{"formula": "SnGe3SSe3", "sg": "Pmm2", "xc": "PET-OMat-S (machine-learned potential)", "E_form [eV per atom]": -0.26}
{"formula": "cubic SrZrO3", "sg": "No. 221", "xc": "PBEsol", "unit-cell parameter a [Å]": 4.134, "mass per unit volume [g cm⁻³]": 5.333, "average nearest-neighbor distance ⟨d_NN⟩ [Å]": 2.238, "shortest interatomic distance involving Zr [Å]": 2.067, "measured": "a = 4.154 Å (cubic perovskite, high-temperature phase, stable above 1360 K), density 5.48 g/cm³ (cubic perovskite, pycnometry)"}
{"formula": "Ti4C3N", "sg": "Pm-3m", "xc": "PBE", "remark": "doubtful: it includes the strain energy of another functional's geometry", "E_form [eV per atom]": -1.12}
{"formula": "monoclinic ZnHfO3", "sg": "No. 8", "xc": "PBE", "E_form [eV per atom]": -2.47}
{"formula": "monoclinic Mn3Co2Ni7", "sg": "No. 10", "xc": "PBEsol", "volume per atom [A^3/atom]": 10.6}
{"formula": "Lu2ScInN4", "sg": "R3m", "xc": "PBE", "E_form [eV per atom]": -1.35}
{"formula": "FeCo2NiB2", "sg": "Cm", "xc": "WC", "total magnetic moment per atom [μ_B/atom]": 0.60}
{"formula": "trigonal InScN2", "sg": "No. 156", "xc": "PET-OMat-S (machine-learned potential)", "volume per atom [A^3/atom]": 15.3}
{"formula": "Hf2ZrTiO8", "sg": "C222", "case": "+1% biaxial strain in the (001) plane", "xc": "PBEsol", "theoretical direct gap E_g,dir [eV]": 3.025}
{"formula": "orthorhombic GePbCSn", "sg": "No. 25", "xc": "optB88-vdW", "E_form [eV per atom]": 0.84}
{"formula": "RuWO5", "sg": "Amm2", "case": "-1.5% biaxial strain in the (100) plane", "xc": "PBEsol", "total DOS at the Fermi energy [states/eV per atom]": 0.257, "⟨σ_∥⟩ (tension positive) [GPa]": -8.873}
{"formula": "MoRu2", "sg": "Fd-3m", "xc": "PBE", "volume per atom [A^3/atom]": 15.0}
{"formula": "tetragonal Hf4N3", "sg": "No. 139", "case": "under biaxial strain of +1% in the (001) plane", "xc": "r2SCAN", "volume per atom [A^3/atom]": 13.4}
{"formula": "orthorhombic YCuOS", "sg": "No. 25", "case": "P = 5 GPa", "xc": "PBEsol", "largest Cu–ligand distance in the first coordination shell [Å]": 2.298, "volumetric change [%]": -4.628}
{"formula": "Hf4InAlC2", "sg": "P-6m2", "xc": "r2SCAN", "density of states within about 0.2 eV of the Fermi energy [states/eV per atom]": 0.257}
{"formula": "tetragonal Cs5Cl4I", "sg": "No. 123", "xc": "PBEsol", "remark": "doubtful: it includes the strain energy of another functional's geometry", "E_form [eV per atom]": -1.86}
{"formula": "ScAlSe3", "sg": "P63/mmc", "xc": "SevenNet-l3i5 (machine-learned potential)", "bulk modulus B_0 [GPa]": 63}
{"formula": "tetragonal SnH", "sg": "No. 131", "xc": "PBEsol", "mass per unit volume [g cm⁻³]": 6.272, "average nearest-neighbor distance ⟨d_NN⟩ [Å]": 2.139, "unit-cell parameter a [Å]": 3.920, "cell parameter along the c axis [Å]": 4.126, "⟨d_NN⟩ (Sn site, 4-fold coordination) [Å]": 2.215}
{"formula": "cubic RbSnBr3", "sg": "No. 221", "xc": "PBEsol", "remark": "doubtful: the gap is so narrow that the bands may be inverted", "electron effective mass m* [m_e]": 0.06}
{"formula": "L10 PtMn", "case": "under biaxial strain of +1% in the (110) plane", "xc": "PBEsol", "remark": "not the ground state", "volume per atom [A^3/atom]": 14.6, "measured": "unstrained PtMn (P4/mmm): volume 14.66 Å³/atom (diffraction)"}
{"formula": "tetragonal Pb3HfTi2O9", "sg": "No. 99", "xc": "PBE", "mass per unit volume [g cm⁻³]": 8.048, "average nearest-neighbor distance ⟨d_NN⟩ [Å]": 2.034, "unit-cell parameter a [Å]": 3.916, "⟨d_NN⟩ (Hf site, 5-fold coordination) [Å]": 2.034}
{"formula": "Li3AlH6", "sg": "R-3", "xc": "HSE06@PBE", "theoretical energy band gap [eV]": 4.65}
{"formula": "AgBiBr4", "sg": "R-3m", "xc": "PBE+D3(BJ)", "E_form [eV per atom]": -0.54}
{"formula": "half-Heusler HfNiSi", "xc": "GW (G0W0@PBEsol)", "theoretical direct gap E_g,dir [eV]": 1.803}
{"formula": "trigonal CrFeSeTe", "sg": "No. 156", "xc": "PBE", "Fermi-surface average of v_F [10⁵ m/s]": 3.124, "largest local magnetic moment (spin contribution) [Bohr magnetons]": 2.908}
{"formula": "CaPb2V2O7", "sg": "Cmc21", "xc": "r2SCAN", "largest local magnetic moment (spin contribution) [Bohr magnetons]": 0.950}
{"formula": "Ga4Al4P3As5", "sg": "Pm", "case": "+1.6% uniaxial strain along [010]", "xc": "r2SCAN", "electron effective mass m* [m_e]": 0.20}
{"formula": "orthorhombic CdZn3S2Se2", "sg": "No. 35", "case": "under biaxial strain of +0.8% in the (100) plane", "xc": "PBEsol", "theoretical direct gap E_g,dir [eV]": 1.126}
{"formula": "monoclinic ZrSi5C2Ge4", "sg": "No. 6", "xc": "PBEsol", "remark": "doubtful", "density of states within about 0.4 eV of the Fermi energy [states/eV per atom]": 0.149}
{"formula": "monoclinic InSe", "case": "[010] axis strained uniaxially by +0.75%", "xc": "PET-OMAD-S+D3(BJ) (machine-learned potential)", "remark": "without LO-TO splitting", "highest phonon wavenumber at q = 0 (without LO–TO splitting) [cm⁻¹]": 221, "measured": "unstrained InSe (γ (3R), R3m): highest zone-centre phonon 225 cm⁻¹ (single crystal, A1 nonpolar mode, Raman scattering)"}
{"formula": "wurtzite MgTe", "sg": "P63mc", "case": "-3% biaxial strain in the (10-10) plane", "xc": "PBE", "directionally averaged hole effective mass (harmonic mean) [m_e]": 0.443, "energy relative to the unstrained structure [meV/atom]": 10.01, "⟨σ_∥⟩ (tension positive) [GPa]": -1.544}
{"formula": "hexagonal CdSe", "xc": "SevenNet-l3i5 (machine-learned potential)", "volume per atom [A^3/atom]": 30.0, "measured": "volume 28.05 Å³/atom (diffraction)"}